First-principles data

| Formula | Space group | Theory | Enthalpy of formation [eV per atom] | measured |
|---|---|---|---|---|
| Co$_3$Ni$_2$CuTe$_2$ | P3m1 | DFT (r2SCAN) | -0.01 | - |
| Rb$_2$Ir$_3$O$_8$ | R$\bar{3}$m | DFT (r2SCAN) | -1.05 | - |
| NaRe$_8$Te$_8$Se$_8$Cl$_{31}$ | P1 | HSE06+D3 | -0.69 | - |
| TiSi9C10 | P-4m2 | r2SCAN+rVV10 | -0.28 | - |
| ordered In$_{0.5}$Al$_{0.5}$Se | I4/mcm | r2SCAN+rVV10 | -0.83 | - |
| LaPtThN$_3$ | P$\bar{1}$ | DFT (r2SCAN) | -1.30 | - |
| Na2PtCuSn2 | Cccm | DFT (r2SCAN) | -0.33 | - |
| TiNb$_4$Si$_2$Sb | I4/mcm | DFT (r2SCAN) | -0.68 | - |
| TaW2Pd | P42/mmc | DFT (r2SCAN) | 0.12 | - |
| ThGeO$_4$ | P2$_1$/c | hybrid DFT (HSE06) | -2.84 | - |
| Ti$_2$Ge | Pnma | DFT (r2SCAN) | -0.63 | - |
| Sc$_2$CuAl | Fm$\bar{3}$m | DFT (r2SCAN) | -0.35 | - |
| Mg$_{16}$AuZr$_7$O$_{32}$ | P$\bar{1}$ | DFT (r2SCAN) | -3.02 | - |
| In$_{32}$Sn$_8$GeS$_{31}$ | P1 | HSEsol | -0.55 | - |
| Li3AsSe4 | I-42m | r2SCANh | -0.86 | - |
| TlSn30TcSe32 | P1 | r2SCAN+rVV10 | -0.45 | - |
| AcRhAsO | P4/nmm | DFT (PBEsol) | -1.96 | - |
| Ag$_4$PbMg$_{13}$In$_2$Te$_{20}$ | I$\bar{4}$ | r2SCAN+rVV10 | -0.73 | - |
| B2 RhAl | Pm$\bar{3}$m | DFT (r2SCAN) | -1.17 | formation enthalpy = -212.7 kJ/mol (powder, direct synthesis calorimetry) |
| Cs$_2$SnTe$_3$ | C2/m | HSE06+D3 | -0.82 | - |
| Ta$_2$Nb$_3$V$_2$B$_4$C$_4$ | Immm | DFT (r2SCAN) | -0.79 | - |
| Cs$_2$Ti$_9$Pb$_5$Bi$_6$ | Fmmm | r2SCAN+rVV10 | -0.29 | - |
| LuAuAl$_2$ | P4/mmm | DFT (PBEsol) | -0.54 | - |
| Sc$_4$ZrN$_5$ | I4/mmm | DFT (r2SCAN) | -2.16 | - |